Computed values

Calculations on a nitrogen dopant on an oxygen site in osmium trioxide in Pm-3m (substitution level 1/24) with DFT (r2SCAN) yield a near-Fermi-level density of states (DOS, window half-width ≈ 0.4 eV) of 0.336 states/eV per atom.
Calculations on an indium dopant on a cadmium site (site 3 of 6) in Cd6S3SeTe2 in P3m1 (substitution level 1/18) with DFT (PBEsol) yield a calculated energy gap between occupied and unoccupied states of 0.000 eV.
Calculations on Cd substituting for In in Cu2GaInO4 in P-3m1 (1 in 4) with AM05 (remark: doubtful: it includes the strain energy of another functional's geometry) yield a substitution energy E_sub of 1.8 eV.
Calculations on a copper dopant on a nickel site in cesium nickel chloride in P63/mmc (Cu doping level: 25%) with DFT (r2SCAN) yield a total spin moment m_s of the cell of 7.002 Bohr magnetons and a largest single-site spin moment (m_max) of 1.579 Bohr magnetons.
Calculations on a carbon dopant on a nitrogen site (site 2 of 2) in beta-germanium nitride (substitution level 1/16) with DFT (PBE) yield a total spin moment m_s of the cell of 1 Bohr magnetons and a largest single-site spin moment (m_max) of 0.380 Bohr magnetons.
Calculations on Al2NiCo(100) surface in I4/mmm (thickness t = 6.1 Å) with EAM (force field) yield an E_surf of 2.4 J/m².
With DFT (PBEsol), we obtain for spinel ZnSc2S4 a formation energy from the elements of -1.6 eV atom⁻¹.
Calculations on Sn4CuAu3(10-10) surface in P-3m1 (thickness t = 3.7 Å) with DFT (PBEsol) yield a near-Fermi-level density of states (DOS, window half-width ≈ 0.2 eV) of 0.476 states/eV per atom.
With PBE+D3, we obtain for a sheet of antimony selenide in Pnma (1-layer) a valence band maximum below the vacuum level of 5.4 eV. In the lab, Sb2Se3 (orthorhombic, Pbnm setting, Pnma) shows an ionisation energy of 5.13 eV ((100) face, XPS valence band edge and secondary electron cut-off).
Calculations on Zr3CeO8 in Pm-3m with SevenNet-l3i5 (machine-learned potential) (remark: doubtful: the cell and its end members may not have kept one structure) yield an enthalpy of mixing ΔH_mix from the Fm-3m end members CeO2 and ZrO2 of 18.65 meV atom⁻¹.
With r2SCAN+D3(BJ), we obtain for Mo3WTe8 in Pm a near-Fermi-level density of states (DOS, window half-width ≈ 0.4 eV) of 0.274 states/eV per atom.
Calculations on a sheet of HgPbSe2 in R3m (1-layer) with DFT (LDA) yield an energy of cleavage of 0.2 J/m².
With LDA (VWN), we obtain for D019 SnNi3 (remark: doubtful) a near-Fermi-level density of states (DOS, window half-width ≈ 0.2 eV) of 0.630 states/eV per atom.
With r2SCAN+rVV10, we obtain for a neutral antimony antisite on the germanium site in GeBiSbS4 in R3m (supercell size: 28 atoms, reference: pure elements) (remark: doubtful: it includes the strain energy of another functional's geometry) a formation energy E_f of 0.2 eV.
With DFT (PBE), we obtain for RhRuO4 in P21/c a formation energy from the elements of -0.9 eV atom⁻¹.
With DFT (r2SCAN), we obtain for the (001) surface of rutile SnO2 in P42/mnm (9.6 Å film) (remark: doubtful: it includes the strain energy of another functional's geometry) an E_surf of 2.2 J/m².
With LDA (VWN), we obtain for bcc iron(111) surface in Im-3m (thickness t = 12.2 Å) a magnetization M of 2.3 Bohr magnetons per atom.
With DFT (PBEsol), we obtain for MnP-type iridium monosilicide(100) surface in Pnma (thickness t = 11.1 Å) an E_surf of 2.9 J/m².
With DFT (PBEsol), we obtain for a bismuth dopant on an antimony site in skutterudite iron triantimonide (substitution level 1/24) a near-Fermi-level density of states (DOS, window half-width ≈ 0.4 eV) of 0.751 states/eV per atom, a spin polarisation near the Fermi level of -64.80 %, a total spin moment m_s of the cell of 7.716 Bohr magnetons and a largest single-site spin moment (m_max) of 1.004 Bohr magnetons.
With optB88-vdW, we obtain for GeSiO4(010) surface in Cmmm (thickness t = 9.2 Å) a valence band maximum below the vacuum level of 7.7 eV.
Calculations on N substituting for O in a sheet of MgTiO3 (1 in 18) with WC yield a total spin moment m_s of the cell of 1 Bohr magnetons and a largest single-site spin moment (m_max) of 0.267 Bohr magnetons.
Calculations on a neutral indium monovacancy (site 2 of 2) in InScYN3 in Pmmm (supercell size: 24 atoms, reference: pure elements) with DFT (PBE) yield a formation energy E_f of 5.0 eV.
With DFT (PBEsol), we obtain for SrBaPI in R3m a lattice parameter a of 4.565 Å, a cell parameter along the c axis of 23.90 Å, a crystal density of 4.421 g/cc, a nearest-neighbor distance averaged over all atoms of 3.165 Å and a minimum nearest-neighbour distance of 3.028 Å.
Calculations on a neutral phosphorus antisite on the arsenic site in Al2Ga2P3As in Amm2 (supercell size: 32 atoms, reference: pure elements) with DFT (PBE) (remark: doubtful: it includes the strain energy of another functional's geometry) yield a formation energy E_f of -0.4 eV.